Crystal	Space group	System	Functional	Remark	Result	experimental value
triclinic CuWO4	P-1	-	SOGGA	-	mean atomic volume 10.9 Å³ per atom	volume = 11.10 Å³/atom (diffraction)
Zr4Si2CN	#164	-	MACE-MPA-0 (machine-learned potential)	-	mean atomic volume 15.9 Å³ per atom	-
VHf2S2Se4	#164	-	rVV10	-	net magnetic moment μ 0.12 Bohr magnetons per atom	-
MnHgTe2	#156	-	r²SCAN	not the ground state	ΔHf -0.37 eV per atom	-
silicon diselenide	#164	-1% uniaxial strain along [11-20]	rev-vdW-DF2	-	E(ε) − E(0) 1.052 meV/atom; uniaxial stress (tension positive) -1.508 GPa	-
bismuth telluride	#164	-	rev-vdW-DF2	-	calculated band-gap energy 0.53 eV	Bi2Te3 (trigonal, R-3m): band gap = 0.13 eV
ZnPtHfMg	#131	-	r²SCAN	-	electronic DOS in a window of about ±0.2 eV centered on the Fermi energy 0.432 states/eV per atom	-
chalcopyrite silver indium sulfide	-	-1% uniaxial strain along [110]	r²SCAN	-	hole conductivity effective mass (directional harmonic mean) 0.358 m₀; E(ε) − E(0) 0.373 meV/atom; uniaxial stress (tension positive) -0.496 GPa	-
Mg2PbCl6	#162	-	r²SCAN	doubtful	hole conductivity effective mass (directional harmonic mean) 1.204 m₀	-
SnCuNi2	#225	-	SOGGA11	-	electronic DOS in a window of about ±0.2 eV centered on the Fermi energy 0.643 states/eV per atom; average Fermi velocity 5.371 10⁵ m/s	-
KTaO3	Pm-3m	-0.5% biaxial strain in the (110) plane	r²SCAN	-	mean atomic volume 12.7 Å³ per atom	unstrained KTaO3 (Pm-3m): volume = 12.69 Å³/atom (298 K, diffraction)
CuS	P63/mmc	-	HSE	doubtful: it includes the strain energy of another functional's geometry	energy per atom referenced to the C2/m structure 132.5 meV/atom	-